Computed values

At the GGA-PBEsol level, cubic NiGe (P2₁3, No. 198) shows a N(E) within ~0.4 eV of EF of 0.476 states/eV per atom.

According to r²SCAN, Nb substituting for Zr in a sheet of ZrTiS4 (1 in 6) has a lattice parameter along the a axis of 3.537 Å, a unit-cell edge length b of 6.123 Å, an out-of-plane distance between the outermost atoms of 2.920 Å, a mean dopant-site bond length (CN = 6) of 2.465 Å and a ΔA_atom/A_atom of -1.599 %.

At the DD-r2SCANH level, Zn at the Zr position (Zn(Zr)) in La₂Zr₂O₇ pyrochlore (1 of 8 replaced) shows a calculated largest energy gap near the Fermi level of 4.307 eV, a calculated occupied-unoccupied gap of 1.014 eV, a net μ_spin per cell of 2 Bohr magnetons and a largest local spin magnetic moment μ_spin of 0.302 Bohr magnetons.

At the GGA-PBEsol level, the (100) surface of VAu (P21/m) (8.2 Å film) shows a mean NN distance of 2.514 Å, a slab thickness between the outermost nuclei of 6.632 Å and a shortest interatomic distance of 2.325 Å.

At the r²SCAN level, a neutral Si interstitial in Ge5Si4C (Cm) (30-atom cell) shows a max. displacement of host atoms of 1.745 Å.

According to TM, a slab model of the (001) surface of CaPtH₄ (~10 Å thick, indexed on the ordered crystal's axes, outermost H replaced by Cl) (remark: doubtful) has a WF of 4.07 eV.

According to MS-PBEl, N at the O position (N(O)) (next to 2 In and 1 Ir) in monoclinic IrInO₄ (P2₁/c, No. 14) (1 of 16 replaced) has a N(E) within ~0.4 eV of EF of 0.497 states/eV per atom.

According to GGA-PBEsol, a neutral N vacancy (site 2 of 6) in W5MoN6 (P3m1) (48-atom cell, from the pure elements) has a ΔEf of 1.78 eV.

According to PET-OMat-S (machine-learned potential), neutral interstitial B (Bᵢ) in hexagonal VS (P-6m2, No. 187) (36-atom host supercell, S-rich regime) has a ΔEf of 3.20 eV.

According to MS2, a neutral Cr-on-Ru antisite in Cr2Ru (Fd-3m) (24-atom cell, Cr-rich) has a ΔEf of 1.60 eV.

According to TASK, a (100)-oriented surface of tetragonal SrPd₂InSn (P4/nmm, No. 129) (t_film = 9.3 Å) has a N(E) within ~0.2 eV of EF of 0.507 states/eV per atom.

According to r²SCAN, N at the B position (N(B)) in tau-boride Co₂₀Al₃B₆ (1 of 6 replaced) has a N(E) within ~0.4 eV of EF of 0.833 states/eV per atom, a near-EF spin polarization of -50.29 %, a net μ_spin per cell of 22.62 Bohr magnetons and a largest local spin magnetic moment μ_spin of 1.547 Bohr magnetons.

At the r²SCAN level, a neutral Sn vacancy in SnCo3Ge2 (P6/mmm) (36-atom cell, from the pure elements) shows a ΔEf of 2.84 eV.

According to r²SCAN, triclinic VNi₄Ga (P-1, No. 2) has a density ρ of 8.745 g/cc, a mean NN distance of 2.466 Å and a mean separation ⟨d⟩ between gallium and its 12 closest neighbors of 2.518 Å.

According to OFR2, a (110)-oriented surface of tetragonal Y₅Ru₄Ni (P4/mmm, No. 123) (t_film = 4.8 Å) (remark: doubtful: it includes the strain energy of another functional's geometry) has a surface energy of 1.37 J m⁻².

According to HSE06, Ti at the Mo position (Ti(Mo)) (site 1 of 2) in beta-MgMoO₄ (1 of 4 replaced) has a calculated largest energy gap near the Fermi level of 2.649 eV, a calculated occupied-unoccupied gap of 2.531 eV, a net μ_spin per cell of 2 Bohr magnetons and a largest local spin magnetic moment μ_spin of 0.776 Bohr magnetons. Measurements on MgMoO4 (C2/m) find an optical gap of 4.97 eV (the energy at which the edge's Urbach tails converge, from 100 to 500 K, by optical absorption, on a single crystal).

According to r²SCAN, a (100)-oriented surface of tetragonal Ga₂Sn₂Bi (P4/mbm, No. 127) (t_film = 4.3 Å) has a N(E) within ~0.2 eV of EF of 0.532 states/eV per atom.

According to GGA-PBEsol, the (0001) surface of Ni6ZnGa8 (R-3) (9.7 Å film) has a WF of 4.48 eV.

According to r²SCAN, rhombohedral Ta₈CoNi₃Al₁₂ (R-3m, No. 166) has a density ρ of 9.515 g/cc, a mean NN distance of 2.589 Å, a lattice parameter along the a axis of 10.15 Å, a lattice parameter c of 11.78 Å, a mean separation ⟨d⟩ between nickel and its 6 closest neighbors of 2.453 Å and a mean separation ⟨d⟩ between cobalt and its 6 closest neighbors of 2.440 Å.

According to PET-OMat-S (machine-learned potential), Hg at the Al position (Hg(Al)) in tetragonal Pt₂CuAl (P4/mmm, No. 123) (1 of 8 replaced) has an energy of substitution of 2.72 eV.

According to r²SCAN, Si at the In position (Si(In)) in hexagonal Ni₃In (P6₃/mmc, No. 194) (1 of 6 replaced) has a lattice parameter along the a axis of 5.219 Å, a lattice parameter c of 4.163 Å, a mean dopant-site bond length (CN = 12) of 2.517 Å and a relative change in volume per atom of -3.063 %.

According to GGA-PBEsol, In at the Zn position (In(Zn)) (site 1 of 6) in monoclinic Mg₂Zn₆S₇Se (Cm, No. 8) (1 of 12 replaced) has a calculated largest energy gap near the Fermi level of 1.534 eV and a calculated occupied-unoccupied gap of 0.000 eV.

According to r²SCAN, Ag at the Mg position (Ag(Mg)) (8-fold site) in tetragonal Mg₄Sc₅Au (P4/mmm, No. 123) (1 of 16 replaced) has an energy of substitution of -0.30 eV.

According to r2SCAN+SOC, neutral antisite Sb on the Zr sublattice (Sb(Zr)) (site 1 of 2) in tetragonal Zr₃Pt₄Sb₄ (I-42m, No. 121) (pure-element reservoirs, 33-atom supercell) (remark: doubtful: it includes the strain energy of another functional's geometry) has a ΔEf of 3.45 eV.

At the CHGNet 0.3.0 (machine-learned potential) level, a (010)-oriented surface of monoclinic Be₂HgZnSe₄ (Cm, No. 8) (t_film = 3.9 Å) shows a surface energy of 0.17 J m⁻².

At the r2SCAN+rVV10 level, Pb at the Sb position (Pb(Sb)) (next to 6 Se) in rhombohedral Sb₂Se₂Te (R3m, No. 160) (1 of 14 replaced) shows an energy of substitution of -0.47 eV.

At the MACE-MPA-0 (machine-learned potential) level, a neutral S interstitial (Sᵢ) in monoclinic Zn₆S₅Se (Pm, No. 6) (pure-element reservoirs, 24-atom supercell) shows a ΔEf of 2.09 eV.

At the HISS level, tetragonal TiFe₃Al₂ (P4/mmm, No. 123) shows a total magnetic moment per atom of 0.39 μ_B/atom.

At the GGA-PBEsol level, neutral antisite Au on the Ga sublattice (Au(Ga)) in tetragonal Mg₄Au₃Ga (P4/mmm, No. 123) (pure-element reservoirs, 32-atom supercell) (remark: doubtful) shows a ΔEf of -1.09 eV.

At the GGA-PBEsol level, trigonal Hf₂ZrC₂N (P-3m1, No. 164) shows a N(E) within ~0.2 eV of EF of 0.165 states/eV per atom.

At the vdW-DF2 level, Ir at the Ag position (Ir(Ag)) in φ-AgIn₂ (1 of 8 replaced) (remark: doubtful: it includes the strain energy of another functional's geometry) shows an energy of substitution of -0.05 eV.

According to HSE06, triclinic Ti₄Ir₃ (P-1, No. 2) (remark: doubtful: it includes the strain energy of another functional's geometry) has a ΔHf of -0.92 eV atom⁻¹.